Ca2(C2O4)Cl2·2H2O (C2/m): theory against experiment

Volume
- lab: 11.88 Å³/atom (diffraction)
- calculated, PET-OMat-S+D3(BJ) (machine-learned potential): 11.77 Å³/atom
- calculated, SevenNet-0 (machine-learned potential): 12.34 Å³/atom
- calculated, DFT-PBEsol: 11.55 Å³/atom
- calculated, SevenNet-l3i5 (machine-learned potential): 12.32 Å³/atom
- calculated, DFT-PBE: 12.34 Å³/atom
- calculated, PET-MAD-S 1.6 (machine-learned potential): 11.84 Å³/atom
- calculated, DFT (r2SCAN): 11.75 Å³/atom
- calculated, MACE-MPA-0 (machine-learned potential): 12.54 Å³/atom
- calculated, r²SCAN+rVV10: 11.51 Å³/atom

Highest zone-center phonon (calculated without LO-TO splitting)
- lab: 3351 cm⁻¹ (powder, FTIR in KBr pellet)
- calculated, DFT (r2SCAN): 3480 cm⁻¹